Compound  Space group  Case  Functional  Average volume per atom [A^3/atom]  measured
TaNbZn$_{4}$Tl$_{2}$  P4/mmm, no. 123  (110) biaxial strain, ε = -0.5%  DFT (PBEsol)  16.6  -
MnP-type tungsten phosphide  -  -  CHGNet 0.3.0 (machine-learned potential)  14.7  volume 14.39 Å³/atom (diffraction)
Ba$_{3}$CaTe$_{2}$Se$_{2}$  Pm, no. 6  -  PET-MAD-S 1.6 (machine-learned potential)  37.2  -
TiSn$_{2}$Te$_{6}$  R$\bar{3}$, no. 148  ordered, space group R$\bar{3}$, 67% unlike pairs  rev-vdW-DF2  30.2  -
InBi  P63/mmc  -  r2SCAN meta-GGA  31.0  InBi (P4/nmm): volume 29.88 Å³/atom (diffraction)
Fe9Ge  C2/m  -  DFT (PBEsol)  11.2  -
LuBiO$_{4}$  I4$_{1}$/a, no. 88  -  r2SCAN+D3(BJ)  12.6  -
Nb$_{6}$W  R$\bar{3}$, no. 148  -  DFT (PBEsol)  17.2  -